First-principles data

compound, space group, system, method, remark, result, observed
Na2ScSbS4, "P2/m, monoclinic", -, PET-OMat-S+D3(BJ) (machine-learned potential), -, cell volume per atom 20.8 Å3/atom, -
Sr2Al3, "Cmcm, orthorhombic", -, PET-OMAD-S (machine-learned potential), -, bulk modulus B_0 31 GPa, -
(1 0 0) LaHf2Ir2 surface, "I4/mmm, tetragonal", thickness t = 4.5 Å, mTASK, -, density of electronic states g(E) within roughly 0.2 eV on either side of the Fermi level 1.002 states/eV per atom, -
ZrGeSeTe3, "Cmc21, orthorhombic", -, LDA, -, average electron effective mass 0.41 mₑ, -
ordered NbWS2.5Se1.5, "Cm, monoclinic", -, r²SCAN+rVV10, -, density of electronic states g(E) within roughly 0.4 eV on either side of the Fermi level 0.362 states/eV per atom, -
ordered Sn0.375Ge0.625Se0.125Te0.875, "P1, triclinic", "V_Sn (q = 0) (site 1 of 3), 32 atoms/cell", r2SCAN, -, theoretical maximum bandgap in the neighbourhood of the Fermi energy 0.233 eV; theoretical E_LUMO − E_HOMO 0.000 eV, -
Ba2PtSi, Amm2, -, r2SCAN, -, formation energy -0.76 eV/atom, -
CdZn2O3, Cc, "(010) surface, 10.1 Å film", r²SCAN+D4, -, E_vac − E_CBM 4.70 eV, -
ZnIn5As5Sb, "Fmm2, orthorhombic", middle dopant–dopant configuration, r²SCAN+rVV10, doubtful: the reference from which the result counts may be unsound, E(pair) − E(isolated defects) -0.043 eV, -
(0 1 0) Ba2IrPdIn4 surface, "Amm2, orthorhombic", thickness t = 11.3 Å, LDA, -, vacuum work function 3.24 eV, -
(0 0 1) Ti2Ge surface, "I4/mmm, tetragonal", thickness t = 21.4 Å, HSE06, doubtful: it includes the strain energy of another functional's geometry, surface formation energy 1.68 J m-2, -
HfSeHBr, "R3m, rhombohedral", -, rVV10, -, cell volume per atom 19.3 Å3/atom, -
Sr2LaTe3, -, "(11-20) slab, ~9 Å thick ({110} of the parent cubic lattice), outermost Sr replaced by Ca", PBEsol, -, mean distance to the closest neighbouring atom 3.123 angstrom; thickness d from the bottommost to the topmost atom 7.128 angstrom; separation between a replacement atom and the closest atom in the rest of the thin film 3.017 angstrom, -
RbLiCdSe2, "I-4m2, tetragonal", -, PBEsol, -, lattice constant a 4.296 angstrom; unit-cell parameter c 14.18 angstrom; ρ_calc 4.602 g/cm3; mean distance to the closest neighbouring atom 2.848 angstrom; mean separation ⟨d⟩ between cadmium and its 4 closest neighbors 2.652 angstrom, -
(0 0 1) YPt2Ge surface, "Pnma, orthorhombic", thickness t = 8.3 Å, BLYP, doubtful: it includes the strain energy of another functional's geometry, surface formation energy 0.90 J m-2, -
(1 0 0) PdIn surface, "C2/m, monoclinic", thickness t = 6.6 Å, PBEsol, -, surface formation energy 1.50 J m-2, -
LiNbIrAl, "F-43m, cubic", "Li_Ir (q = 0), 32-atom cell, μ_i = μ_i(pure element)", PBEsol, -, formation energy 4.83 eV, -
ordered MoS1.5Te0.5, "P2/m, monoclinic", "V_S (q = 0) (site 1 of 3), 24-atom cell, μ_i = μ_i(pure element)", PET-OMat-S+D3(BJ) (machine-learned potential), -, formation energy 3.71 eV, -
KAg3Cl5F, Amm2, -, PBEsol, doubtful: the cell and its end members may not have kept one structure, ΔH_mix relative to KAg3Cl6 (Cmmm) and KAg3F6 (Cmmm) 10.55 meV atom⁻¹, -
(11-20) KRhSe2 surface, "R3m, rhombohedral", thickness t = 9.6 Å, HSE06, -, theoretical band gap 0.83 eV, -
LiNbO3-type MgTiO3, "R3c, rhombohedral", -, HSE06, -, theoretical smallest direct gap 5.385 eV; direction-averaged hole mass m_h (harmonic mean) 1.913 mₑ, "MgTiO3 (geikielite, R-3): band gap = 3.7 eV"
ZrTi4N2, "R-3m, rhombohedral", "Fe_Ti (site 2 of 2), 1 out of 16", r2SCAN, -, lattice constant a 2.999 angstrom; unit-cell parameter c 37.20 angstrom; average distance from the dopant site to its 3 nearest neighbors 2.095 angstrom; relative change in volume per atom -0.755 %, -
La2IrIn8, "P4/mmm, tetragonal", -, r2SCAN, -, lattice constant a 4.729 angstrom; unit-cell parameter c 12.42 angstrom, "a = 4.706, c = 12.312 Å (293 K, diffraction)"
AgSbS2, "P2/c, monoclinic", -, HSE06, -, lattice constant a 5.647 angstrom; b 5.788 angstrom; unit-cell parameter c 12.19 angstrom; ρ_calc 5.436 g/cm3; mean distance to the closest neighbouring atom 2.500 angstrom; conventional-cell β 115.7 degrees, "AgSbS2 (miargyrite, C2/c): density = 5.25 g/cm³ (specific gravity of mineral)"